Calculated properties

Crystal & Space group & System & Method & Remark & Result & experimental value \\
\hline
Hf₂V₂CN₃ & C2/m & biaxial ε∥ = +2%, (100) plane & DFT (PBEsol) & - & DOS near EF (about ±0.2 eV) 0.539 states/eV per atom; energy relative to the unstrained structure 13.24 meV/atom; avg. in-plane stress (+ = tension) 10.07 GPa & - \\
Ru₃Pb₂Se₂ & R3̄m & - & DFT (PBEsol) & - & volume per atom 19 Å^3/atom & - \\
Cd₂ZnTe₃ & Cmc2₁ & biaxial ε∥ = +1%, (010) plane & DFT (PBEsol) & - & hole eff. mass (directional harmonic avg.) 0.173 m_e; energy relative to the unstrained structure 1.205 meV/atom; avg. in-plane stress (+ = tension) 0.692 GPa & - \\
ZrTi3NbN5 & I4mm & -1.2% biaxial strain in the (001) plane & DFT (r2SCAN) & - & volume per atom 10 Å^3/atom & - \\
Fe2Co2PtNi & P4mm & +1.2% biaxial strain in the (001) plane & DFT (PBEsol) & - & largest atomic spin magnetic moment 2.794 μ_B & - \\
WReO6 & - & sheet & DFT (PBEsol) & - & mean NN distance 1.810 Å; height difference Δz between the highest and lowest atoms 6.275 Å; unit-cell edge length a 3.744 Å; unit-cell edge length b 3.766 Å; average of the 5 shortest interatomic distances from the Re site 1.866 Å & - \\
ferroelectric sodium nitrite & - & uniaxially strained by +0.8% along [010] & CHGNet 0.3.0 (machine-learned potential) & doubtful: it relaxed to a cell whose proportions differ from the given one's by over 8% & volume per atom 14 Å^3/atom & unstrained NaNO2 (Imm2): volume = 13.92 Å³/atom (diffraction) \\
Hf3Si3N8 & P-6 & - & PET-OMAD-S+D3(BJ) (machine-learned potential) & - & Voigt–Reuss–Hill shear modulus 43.25 GPa; Young's modulus E in the Hill approximation 117.4 GPa; elastic tensor component C11 172.9 GPa; elastic tensor component C12 129.5 GPa; elastic tensor component C13 73.64 GPa; elastic tensor component C33 350.5 GPa & - \\
Ga6PAs3Sb2 & P3m1 & on the lattice of In6PAs3Sb2 & DFT (PBEsol) & - & DOS near EF (about ±0.4 eV) 0.472 states/eV per atom & - \\
Y2Re4SiGeC2 & Amm2 & -2.4% biaxial strain in the (001) plane & DFT (r2SCAN) & - & maximum first-shell bond length around carbon 1.945 Å; out-of-plane strain normal to (001) 2.296 % & - \\
TaNb₂WC₂ & P3m1 & P3m1 configuration, 20% heteroatomic pairs & DFT (PBE) & - & volume per atom 14 Å^3/atom & - \\
Cu6GeGa & Pmm2 & - & DFT (PBE) & doubtful: it includes the strain energy of another functional's geometry & formation energy 0.0 eV per atom & - \\
Mg3Cd5 & P3m1 & +3% uniaxial strain along [1-100] & DFT (PBE) & - & DOS near EF (about ±0.2 eV) 0.354 states/eV per atom & - \\
KLaHf₂O₆ & I4̄2m & uniaxially strained by +3% along [001] & MACE-MPA-0+D3(BJ) (machine-learned potential) & without LO-TO splitting & highest Γ-point phonon frequency 753 cm⁻¹ & - \\
Mn2SiO4 & I-42m & - & DFT (LDA) & not the ground state & theoretical energy gap 0.8 eV & - \\
sodium disilicate & P4/mmm & - & DFT (PBEsol) & - & theoretical energy gap 1.2 eV & - \\